We ran DFT (r2SCAN) on niobium palladium selenide (Nb2PdSe6) (#12) and found that its G-modulus is 16 GPa and its Young's modulus (Y) is 42 GPa.
We ran derived from VASP (r2SCAN) and from the RPA on formation and cohesion (on r2SCAN's orbitals) on ScMg2Zn intermetallic (#139) and found that its formation energy difference (RPA − DFT) is 0.035 eV/atom.
We ran AFQMC on cohesion (with the RPA's size correction) on cubic double perovskite Ba2MgWO6 and found that its AFQMC cohesive energy is 6.084 eV/atom and its relative correlation contribution to the cohesive energy is 41 %.
When ordered AgIn0.5Al0.5Se2 (#82) is calculated with HSE06+D3, the average volume per atom is 25.2 Å³ per atom.
When NbCoB2 (Pnma) is measured, the volume is 9.72 Å³/atom (diffraction). We ran DFT (r2SCAN) on niobium cobalt boride (NbCoB2) (#62) (no spin) and found that its average volume per atom is 9.5 Å³ per atom.
When the (110) surface of Mn12Fe17 (I-43m) is calculated with DFT (r2SCAN), the surface formation energy is 2.07 J/m².
When vanadium gallium tin carbide (V4GaSnC2) (#187) is calculated with DFT (r2SCAN), the density is 6.88 g/cm³, the E_hull (compound itself excluded from the hull) is 46 meV atom⁻¹, the E_coh is 5.46 eV/atom and the total DOS at the Fermi energy is 0.59 per eV per atom.
When the (11-23) surface plane of V8Co intermetallic (#148) is calculated with DFT (r2SCAN), the surface formation energy is 2.80 J/m².
When aluminum molybdenum oxide (AlMo2O6) (#136) (no spin) is calculated with DFT (r2SCAN), the theoretical band gap Eg is 0.00 eV.
When lithium mercury tin selenide (Li2HgSnSe4) (#121) is calculated with r2SCAN+rVV10, the B0 is 37 GPa.
When barite-type CaSO4 (#62) is calculated with diffusion Monte Carlo on cohesion (with LDA's fixed nodes, against r2SCAN), the DMC correction to the cohesive energy is -0.09 eV/atom.
When Ca2Si2AsP3 (C2) is calculated with hybrid DFT (HSE06), the theoretical Eg (direct) is 2.23 eV.
Experiment gives Li2CuO2 (Immm) an ordered moment of 0.96 μB (orthorhombic Immm, for Cu, powder neutron diffraction) and a saturation moment per atom of 0.198 μB (single crystal, in a saturating field, 1.45 K, pulsed-field magnetization to 60 T). When lithium copper oxide (Li2CuO2) (#71) is calculated with r2SCAN+U, the highest magnetic moment on any atom is 0.66 μ_B, the magnetization is 0.00 T and the magnetic energy difference ΔE = E_other − EFM (lowest-energy other order) is -3 meV per magnetic atom.
We ran DFT (r2SCAN) on Sc2CoZn intermetallic (#123) and found that its density is 5.19 g/cm³, its E_hull (compound itself excluded from the hull) is -7 meV atom⁻¹, its E_coh is 3.93 eV/atom and its total DOS at the Fermi energy is 0.51 per eV per atom.
We ran DFT (r2SCAN) on Zr5AgBi3 (P63/mcm) and found that its B0 is 110 GPa.
When titanium tantalum boride (TiTa2B2) (#127) is calculated with DFT (r2SCAN), the density is 11.79 g/cm³, the E_hull (compound itself excluded from the hull) is 2 meV atom⁻¹, the E_coh is 7.33 eV/atom and the total DOS at the Fermi energy is 0.58 per eV per atom.
We ran r2SCAN+rVV10 on Ag2PdP2O7 (C2/c) and found that its B0 is 46 GPa.
When HfTaNb14 intermetallic (#65) is calculated with DFT (r2SCAN), the formation energy is 0.02 eV/atom.
We ran DFT (HSE06) on K3V3O8 (P-3m1) and found that its energy gap Eg of the HSE06 starting point for one-shot GW is 2.84 eV.
We ran r2SCAN+U on CaV2(PO4)2 (#15) and found that its B0 is 93 GPa.
In the lab, Dy2CuGe4O12 (P-1) shows a volume of 13.24 Å³/atom (diffraction). When Dy2CuGe4O12 (#2) is calculated with r2SCAN+rVV10, the average volume per atom is 13.0 Å³ per atom.
When ordered MgTe0.2Se0.8 (#119) is calculated with the RPA on formation and cohesion (on r2SCAN's orbitals), the atomisation energy per atom within the random phase approximation (RPA) is 3.28 eV/atom and the ΔEf^RPA is -1.42 eV/atom.
When CsCaBi intermetallic (#129) is calculated with DFT (r2SCAN), the density is 4.64 g/cm³, the E_hull (compound itself excluded from the hull) is -117 meV atom⁻¹ and the E_coh is 2.61 eV/atom.
When gold chromium oxide (AuCrO4) (#2) is calculated with r2SCAN+U, the density is 7.56 g/cm³ and the E_hull (compound itself excluded from the hull) is 143 meV atom⁻¹.